Compound; Space group; Case; Functional; Average volume per atom [A^3/atom]; experiment
3C-SiC; F-43m; +1.5% biaxial strain in the (110) plane; r2SCAN; 10.6; unstrained SiC (F-43m): volume = 10.35 Å³/atom (diffraction)
TaWSSe₃; P3m1; -3% [112̄0] uniaxial strain; PBE+D3(BJ); 19.6; -
ordered Mg₀.₅Cd₀.₅SnO₃; R3; external pressure of 9 GPa; MACE-MPA-0 (machine-learned potential); 11.8; -
Ba₂TiSnO₆; P4/mmm; +0.5% biaxial strain parallel to (001); PBEsol; 13.5; -